crystal; symmetry; case; theory; remark; result; measured
monoclinic ordered In0.25Ga0.75Se; #11; free-standing 2D crystal, 1L nanosheet; PBEsol+D3(BJ); doubtful; EA 3.83 eV; -
RuAsP; Pmn21; Re substituting for Ru, 1 in 8; LDA; doubtful; "total magnetization of the cell 0.096 Bohr magnetons; largest single-site spin moment (m_max) 0.040 Bohr magnetons"; -
CoCuSi2; Pmn21; (100) surface, 5.1 Å film; SevenNet-0 (machine-learned potential); -; surface energy σ 1.28 J m-2; -
spinel magnesium cobaltite; -; -; PBEsol+U; -; calculated energy gap 2.69 eV; -
monoclinic intermetallic Ti2NbAl9; #12; Sn dopant on an Al site (SnAl) (site 1 of 4), 1 out of 18; r2SCAN; -; substitution energy E_sub 0.84 eV; -
BeFeNiSi; -; (110) film, about 8 Å thick, with Zn for the outermost Be; PBEsol; -; "average nearest-neighbor distance 2.296 angstrom; vertical distance between the top and bottom atoms 6.850 angstrom; shortest interatomic distance between a substituted site and the remainder of the film 2.429 angstrom"; -
monoclinic magnesium metasilicate; #12; (100) face, 20.7 Å thick; PBEsol; -; "average nearest-neighbor distance 1.776 angstrom; slab thickness d between the centres of the outermost atoms 19.58 angstrom; minimum nearest-neighbour distance 1.624 angstrom"; -
orthorhombic gold mercury oxide (AuHg3O2); #51; -; MACE-MPA-0 (machine-learned potential); doubtful: it includes the strain energy of another functional's geometry; E_f -0.15 eV per atom; -
Ti2N2FBr; -; neutral vacancy on the N sublattice (VN) (site 2 of 2) in a sheet, cell size N_atoms = 24; LDA; doubtful; "total magnetization of the cell 0.156 Bohr magnetons; largest single-site spin moment (m_max) 0.030 Bohr magnetons"; -
hexagonal magnesium hafnium oxide (Mg2Hf3O8); #186; -; LDA; doubtful: it includes the strain energy of another functional's geometry; E_f -3.49 eV per atom; -
orthorhombic intermetallic Au3Bi; #59; (100) face, 9.3 Å thick; PBEsol; doubtful: it includes the strain energy of another functional's geometry; surface energy σ 0.87 J m-2; -
beta-indium(I) chloride; -; neutral F at an interstitial site (F_i), supercell size: 24 atoms, chemical potential limit: Cl-rich; PBE; -; ΔE_f -2.12 eV; -
CoNiAl2; P21; (100) surface, 9.1 Å film; r2SCAN; -; mean density of states in a window of roughly ±0.2 eV centred on E_F 0.547 states/eV per atom; -
yttrium phosphate; -; thin (100)-oriented layer, thickness of about 10 Å, with substitution of the outermost O by Se; r2SCAN; -; EA 2.53 eV; -
orthorhombic ordered Mg0.5Zn0.5Te; #26; (110) face, 11.6 Å thick; PBE; -; surface energy σ 0.24 J m-2; -
monoclinic manganese phosphorus trisulfide; #12; -; LDA; -; largest single-site spin moment (m_max) 3.993 Bohr magnetons; ordered moment 4.43 μB (for Mn, by neutron diffraction)
orthorhombic InAlSbAs; #31; -; PW91; -; calculated energy gap 0.00 eV; -
hexagonal Fe6AsP2; #174; -; revPBE; doubtful: it includes the strain energy of another functional's geometry; E_f -0.29 eV per atom; -
half-Heusler TaCoSb; -; neutral Ta self-interstitial (Ta_i), cell size N_atoms = 24; r2SCAN; doubtful; mean density of states in a window of roughly ±0.4 eV centred on E_F 0.516 states/eV per atom; -
LiAgH3; R3c; (11-20) surface, 10.0 Å film; PBE; -; E_vac − E_F 4.35 eV; -
monoclinic tantalum tin telluride (TaSnTe4); #10; -; LDA; -; mean density of states in a window of roughly ±0.2 eV centred on E_F 0.483 states/eV per atom; -
trigonal lithium silver chloride (Li5AgCl6); #164; Se dopant on a Cl site (SeCl) (site 2 of 3), 1 out of 24; PBEsol; -; "total magnetization of the cell 0.994 Bohr magnetons; largest single-site spin moment (m_max) 0.415 Bohr magnetons"; -
orthorhombic scandium indium aluminum nitride (Sc6InAlN8); #47; neutral vacancy on the Sc sublattice (VSc) (site 1 of 3), 32-atom host supercell, chemical potentials taken from the elemental phases; PBE; -; ΔE_f 8.48 eV; -
wurtzite gallium arsenide; -; (10-10) face, 14.0 Å thick; PBE; -; ionisation energy 4.87 eV; GaAs (F-43m): ionisation energy 5.5 eV (photoemission threshold)